perovskite gadolinium scandate
functional: revPBE
lattice constant a: 5.804 Å
lattice constant b: 8.086 Å
lattice constant c: 5.544 Å
measured: a = 5.745, b = 7.931, c = 5.481 Å (orthorhombic perovskite, Pnma setting, powder X-ray diffraction, on the paper's own axes)

monoclinic iron phosphorus trisulfide in C2/m, #12
functional: RPBE
formation energy: -0.23 eV per atom

rock-salt potassium hydride
functional: revPBE+D3
volume: 22.1 Å³ per atom
measured: volume = 23.15 Å³/atom (diffraction)

γ-CuTi-type AgZr
functional: vdW-DF-cx
volume: 19.5 Å³ per atom
measured: volume = 19.85 Å³/atom (diffraction)

Ca3WO6 in P21/c
functional: GGA-PBE
lattice constant a: 5.569 Å
lattice constant b: 5.851 Å
lattice constant c: 9.789 Å
cell angle β: 124.47 degrees
measured: a = 5.546, b = 5.809 Å (powder X-ray diffraction, on the paper's own axes)

orthorhombic InSmBa$_{2}$Te$_{5}$ in Cmc2$_{1}$, #36
functional: revTPSS
lattice constant a: 4.585 Å
lattice constant b: 20.360 Å
lattice constant c: 14.110 Å
measured: a = 4.535, b = 20.151, c = 14.086 Å (153 K, diffraction, on the paper's own axes)

huntite-type YAB
functional: PBE+D3
lattice constant a: 9.324 Å
lattice constant c: 7.247 Å
measured: a = 9.295, c = 7.243 Å (huntite type, single crystal, X-ray diffraction)

HgCl in I4/mmm
functional: GGA-PBEsol
volume: 27.1 Å³ per atom
measured: volume = 27.35 Å³/atom (diffraction)